Simulation summary

Crystal & Space group & System & lab value & Functional & Remark & Result \\
\hline
ScYAlN3 & P3m1 & (11-20) surface, 4.7 Å film & - & MACE-MPA-0 (machine-learned potential) & - & surface energy 2.1 J/m² \\
Cu2ZnGeSe4 & I-4 & Pt substituting for Cu (site 1 of 2), 1 in 8 & - & DFT-LDA & - & lattice constant a 5.509 Å; lattice constant c 11.02 Å; mean distance from the doped site to its 4 nearest neighbours 2.422 Å; change in volume per atom 0.933 % \\
monoclinic Hf2TiZrS8 & P2/m, monoclinic & - & - & PBE+D3(BJ) & - & hole mass (harmonic mean over directions) 0.555 m_e; energy of mixing from Hf3ZrS8 and Ti3ZrS8 in the P2/m structure 10.48 meV/atom \\
orthorhombic Ta2O5 (tantalum pentoxide) & Pmmn, orthorhombic & (010) facet, thickness t = 19.5 Å & - & DFT (PBEsol) & - & mean distance to the nearest neighbour 1.929 Å; distance between the film's outermost nuclei 17.52 Å; shortest distance between two atoms 1.880 Å \\
orthorhombic W2Re & Fmmm, orthorhombic & - & - & DFT (PBE) & - & volume 16 Å³ per atom \\
chalcopyrite CuGaS2 & I-42d & (110) surface, 5.7 Å film & - & revPBE & - & electron affinity 4.3 eV \\
monoclinic Hf2Se3S3 & Pm, monoclinic & 2D sheet, 2 layers thick & - & PET-MAD-S 1.6+D3(BJ) (machine-learned potential) & - & cleavage energy 0.3 J/m² \\
tetragonal TaNbTe8 & P422, tetragonal & - & - & SevenNet-0 (machine-learned potential) & - & volume 31 Å³ per atom \\
rhombohedral TaVC2 (10-10) surface & R-3m, rhombohedral & thickness t = 4.4 Å & - & DFT (PBEsol) & - & mean distance to the nearest neighbour 2.015 Å; distance between the film's outermost nuclei 4.051 Å; shortest distance between two atoms 1.929 Å \\
chalcopyrite copper aluminum ditelluride (110) surface & - & thickness t = 6.4 Å & - & DFT (PBE) & - & electron affinity 4.7 eV \\
cubic CaMgFeH6 & F-43m, cubic & Al incorporated on the Fe sublattice, 1/4 substitution & - & mBJ & - & largest spin moment on one atom 0.255 μB \\
trigonal In2Ga3AlN6 & P3m1, trigonal & neutral Ga-site vacancy (site 1 of 3), 36-site supercell & - & r2SCAN+D4 & doubtful: the moment doesn't fit the electron count, so bands are partly filled on this k-mesh & net spin moment of the cell 2.75 μB; largest spin moment on one atom 0.598 μB \\
orthorhombic GaAl4As5 & Imm2, orthorhombic & - & - & HSE06@PBE & - & calculated band gap 2.1 eV \\
L12 Fe3Ni & Pm-3m & - & - & DFT (PBE) & - & magnetic moment 1.8 μB per atom \\
orthorhombic In2Al3P5 (100) surface & Imm2, orthorhombic & thickness t = 4.0 Å & - & DFT (PBEsol) & - & ionization energy 5.8 eV \\
ZrWC2 & P-6m2 & (11-20) surface, 6.1 Å film & - & DFT (PBEsol) & - & work function 3.5 eV \\
tetragonal SnO2 (tin dioxide) & P4_2/nmc, tetragonal & (100) facet, thickness t = 14.4 Å & bulk SnO2 (rutile, P42/mnm): band gap = 3.8 eV (powder, UV-vis-NIR diffuse reflectance) & HSE06 hybrid DFT & - & calculated smallest direct gap 1.822 eV \\
trigonal K2PtSi2 (11-20) surface & P-3m1, trigonal & thickness t = 8.6 Å & - & HSE06 hybrid DFT & doubtful: the cells may differ in a second way, such as a distortion that only some of them made, so their differences needn't come from the stated change & calculated smallest direct gap 0.227 eV \\
tetragonal Cd2ZnSSe2 (100) surface & I-4m2, tetragonal & thickness t = 6.3 Å & - & DFT (PBE) & - & ionization energy 5.7 eV \\
Janus SnSSe & - & P incorporated on the S sublattice, 1/9 substitution & - & DFT-LDA & doubtful: it includes the strain energy of another functional's geometry & substitution energy 1.8 eV \\
FeB-type titanium monosilicide (001) surface & Pnma, orthorhombic & thickness t = 5.0 Å & - & DFT (PBE) & - & work function 4.3 eV \\
orthorhombic AlNbO4 (aluminum niobate) & Pbcn, orthorhombic & Zn incorporated on the Al sublattice, 1/8 substitution & - & DFT (PBEsol) & - & substitution energy 6.0 eV \\
rhombohedral CoNiSi4 (11-20) surface & R-3m, rhombohedral & thickness t = 5.6 Å & - & DFT (PBE) & - & work function 4.7 eV \\
rhombohedral Ca2NF (calcium nitride fluoride) & R-3m, rhombohedral & neutral N-site vacancy, 28-site supercell & - & PBE+D3(BJ) & - & net spin moment of the cell 1 μB; largest spin moment on one atom 0.058 μB \\